DFT results

DFT (r2SCAN) run on tetragonal AlSi2As (I-42d, no. 122) finished: shear elastic modulus = 48 GPa, tensile modulus = 120 GPa
r²SCAN+D4 run on P4S10 (P-1) finished: total magnetic moment per atom = 0.00 μB/atom
DFT (r2SCAN) run on (1 0 0) tetragonal palladium(II) selenide surface (P42/mbc, no. 135) finished: non-dissociative CH4 adsorption energy with the r2SCAN functional = -0.08 eV
DFT (r2SCAN) run on Na3Sc7Zr3S15 (Cm) finished: density ρ = 3.21 g cm⁻³, formation energy ΔEcp relative to the most competing phases = 71 meV/atom, cohesive energy Ec = 5.29 eV per atom, DOS at the Fermi level = 0.25 per eV per atom
DFT (PBEsol) run on Mg2Zr3N5 (I4/mmm) finished: total magnetic moment per atom = 0.00 μB/atom
DFT (r2SCAN) run on monoclinic KCdAlP2 (P2/m, no. 10) finished: density ρ = 3.36 g cm⁻³, formation energy ΔEcp relative to the most competing phases = -9 meV/atom, cohesive energy Ec = 3.05 eV per atom
r²SCAN+rVV10 run on tetragonal RbAl3Sn2As6 (I-4m2, no. 119) finished: E_form = -0.39 eV per atom
r²SCAN+rVV10 run on D022 NbPd3 (I4/mmm, no. 139) finished: mean atomic volume = 15.1 Å³/atom [expt.: volume = 15.01 Å³/atom (diffraction)]